| Crystal | Symmetry | System | Method | Remark | Result | experiment |
|---|---|---|---|---|---|---|
| niobium chromium aluminum carbide (NbCrAlC) | P6̄m2 | +1.6% equibiaxial strain in (112̄0) | GGA-PBEsol | - | electronic density of states near the Fermi level (within about 0.2 eV) 0.687 states/eV per atom; ΔE vs. the undeformed cell 7.486 meV atom⁻¹; average in-plane normal stress (+ tensile, − compressive) 6.030 GPa | - |
| rutile FeF₂ | - | at the lattice parameters of MnF₂ | AM05 | - | electronic density of states near the Fermi level (within about 0.2 eV) 1.672 states/eV per atom; degree of spin polarisation around E_F -100 %; largest single-site spin moment (m_max) 3.699 μ_B | unstrained FeF2 (rutile, P42/mnm): ordered moment = 4.05 μB (powder, for Fe, neutron diffraction) |
| CsCl-type MgDy | - | - | GGA-PBEsol | - | electronic density of states near the Fermi level (within about 0.2 eV) 8.619 states/eV per atom; avg. Fermi velocity v_F 0.441 10⁵ m/s; degree of spin polarisation around E_F -85.82 %; largest single-site spin moment (m_max) 4.649 μ_B | ordered moment = 6 μB (powder, for Dy, neutron diffraction) |
| fcc Mo | - | - | LDA (VWN) | - | electronic density of states near the Fermi level (within about 0.2 eV) 1.218 states/eV per atom; avg. Fermi velocity v_F 5.636 10⁵ m/s | - |
| Si4C3Ge | Amm2 | - | LAK | - | electronic density of states near the Fermi level (within about 0.2 eV) 0.088 states/eV per atom | - |
| vanadium tantalum niobium carbide (VTa₂NbC₄) | Pmm2 | under uniaxial strain of -0.75% in the [100] direction | DFT-LDA | doubtful: the average over energy may be far from the value at the Fermi level itself, and can even change the other way | electronic density of states near the Fermi level (within about 0.2 eV) 0.395 states/eV per atom | - |
| Zr₂Sn₂SSe₇ | - | two-dimensional (2D) nanosheet, uniaxial strain of +2.4% in the sheet plane, transverse to the shortest primitive vector | r2SCAN+rVV10 | - | electronic density of states near the Fermi level (within about 0.2 eV) 0.145 states/eV per atom | - |
| intermetallic PtCoAl₂ | P4/mmm | - | vdW-DF-C09 | - | electronic density of states near the Fermi level (within about 0.2 eV) 0.415 states/eV per atom; avg. Fermi velocity v_F 5.400 10⁵ m/s; degree of spin polarisation around E_F 7.09 %; largest single-site spin moment (m_max) 0.681 μ_B | - |